Formula, Symmetry, observed, Theory, Result
K2MnCl2F2, "I4/mmm, tetragonal", -, r2SCAN+U, pressure derivative of the band gap 67.0 meV/GPa; theoretical slope of Eg versus the natural logarithm of volume -2.15 eV; theoretical logarithmic volume derivative of the minimum direct bandgap -2.42 eV; log-log slope of magnetic moment versus volume 0.03; inverse volume compressibility 32.1 GPa
Nb2RuGa3, "P6_3/mmc, hexagonal", -, r2SCAN, occupation n_4p per Ga atom 2.2; band center ε_4p − EF of occupied Ga states -4.02 eV
Sc3FeSi3, "C2/m, monoclinic", -, r2SCAN, formation energy -0.8 eV per atom
MoS2, P-6m2, "MoS2 (P63/mmc): electronic permittivity = 15.2 (single crystal, in the basal plane, oscillator fit to polarized infrared reflectance), size of the birefringence = 2.3 (single crystal); MoS2 (molybdenite, P63/mmc): refractive index = 4.7 (at 589.3 nm)", r2SCAN+rVV10 shifted to the HSE06 gap, long-wavelength refractive index 3.27; clamped-ion dielectric permittivity ε(∞) 10.7; RI at 589 nm 4.13; birefringence Δn at long wavelengths 0.833; birefringence at 589 nm 1.788; threshold energy for direct absorption of 1 per micrometer 2.14 eV
Cs2Zn3PuF12, "C2/m, monoclinic", -, r2SCAN+U, Pu-site μ_spin magnitude (incl. SOC) 3.37 Bohr magnetons; net spin moment μS from a spin-orbit calculation 3.86 μB per formula unit
YAlO3, "Pnma, orthorhombic", "bulk modulus = 192 GPa (GdFeO3-type perovskite, isothermal, from high-pressure compression)", r2SCAN, pressure derivative of the band gap 7.6 meV/GPa; theoretical slope of Eg versus the natural logarithm of volume -1.59 eV; theoretical logarithmic volume derivative of the minimum direct bandgap -1.22 eV; inverse volume compressibility 209 GPa
Sr2Sn2Bi, Cmmm, -, r2SCAN+rVV10, small-sphere absorption in water over the 400–700 nm range 11 μm²/μm³; small-sphere absorption in water over the 700–1350 nm range 8.1 μm²/μm³
CaRuSi, P4/nmm, -, r2SCAN, small-sphere absorption in water over the 400–700 nm range 19 μm²/μm³; small-sphere absorption in water over the 700–1350 nm range 6.6 μm²/μm³
YScAl2, "P4/mmm, tetragonal", -, r2SCAN, occupation n_4d per Y atom 2.4; band center ε_4d − EF of occupied Y states -2.27 eV; occupation n_3d per Sc atom 1.9; band center ε_3d − EF of occupied Sc states -1.77 eV; occupation n_3p per Al atom 2.2; band center ε_3p − EF of occupied Al states -2.47 eV
MgAg4Al3, "C2/m, monoclinic", -, r2SCAN, wavelength at the reflectance minimum 660 nm; reflectance at the dip minimum 65 %
Rb3Sc2PaS6, C2/m, -, r2SCAN+rVV10, Pa-site μ_spin magnitude (incl. SOC) 0.86 Bohr magnetons
CaLaAu2, "P2_1/m, monoclinic", -, r2SCAN, average volume per atom 26 Å^3/atom
CsKCaH4, "I4mm, tetragonal", -, r2SCAN, electron effective mass in the ab plane 0.57 mₑ; electron effective mass me* along the c direction 19 mₑ
Cu2InAlS4, I-4, -, GW (G0W0 from r2SCAN), quasiparticle weight at the valence band maximum 0.71; quasiparticle weight at the conduction band minimum 0.79
YScPdAg, "P4mm, tetragonal", -, r2SCAN, formation energy -0.6 eV per atom
SrCa2Si6, "C2/m, monoclinic", -, r2SCAN, interband imaginary permittivity ε″ at 0.5 eV 0.54; interband imaginary permittivity ε″ at 0.75 eV 1.8; interband imaginary permittivity ε″ at 1 eV 3.3; interband imaginary permittivity ε″ at 1.25 eV 5.0; interband imaginary permittivity ε″ at 1.5 eV 6.8; interband imaginary permittivity ε″ at 2 eV 14